Calculations on YW₂B₆ (space group Immm, No. 71) with PBE yield a formation energy from the elements of -0.45 eV/atom.

With r²SCAN, we obtain for ZrTi₂CuN (space group Cmcm, No. 63) a formation energy from the elements of -0.92 eV/atom.

Calculations on V₂WO₆ (space group P3̄1m, No. 162) with r²SCAN yield a formation energy from the elements of -2.52 eV/atom.

With r²SCAN, we obtain for Cs₂Pd₂TeSe₄ (space group Fmmm, No. 69) a formation energy from the elements of -0.70 eV/atom.

Calculations on chromium(II) fluoride (CrF₂) (space group P4/nbm, No. 125) with PBE yield a formation energy from the elements of -2.21 eV/atom. In the lab, CrF2 (monoclinic, P21/c) shows a formation enthalpy of -754 kJ/mol.

With r²SCAN, we obtain for orthorhombic sodium fluoroborate a formation energy from the elements of -3.18 eV/atom. When it is measured, the formation enthalpy is -1844.7 kJ/mol (298 K).

With HSEsol, we obtain for CsGaSe₂-mC16 (space group C2/c, No. 15) a formation energy from the elements of -1.12 eV/atom.

With r²SCAN, we obtain for Heusler Co₂MnGa a formation energy from the elements of -0.22 eV/atom. Measurements on it find a formation enthalpy of -120 kJ/mol (powder, 298 K, high-temperature direct synthesis calorimetry).

With r²SCAN, we obtain for Fe3As2P4 (space group Pnnm) a formation energy from the elements of -0.31 eV/atom.

Calculations on SbCH3Cl2 (space group P21/m) with r2SCAN+D4 yield a formation energy from the elements of -0.49 eV/atom.

Calculations on RbKSrBr₄ (space group Imma, No. 74) with r²SCAN yield a formation energy from the elements of -2.14 eV/atom.

With r²SCAN, we obtain for RbFe2O4 (space group P6322) a formation energy from the elements of -1.61 eV/atom.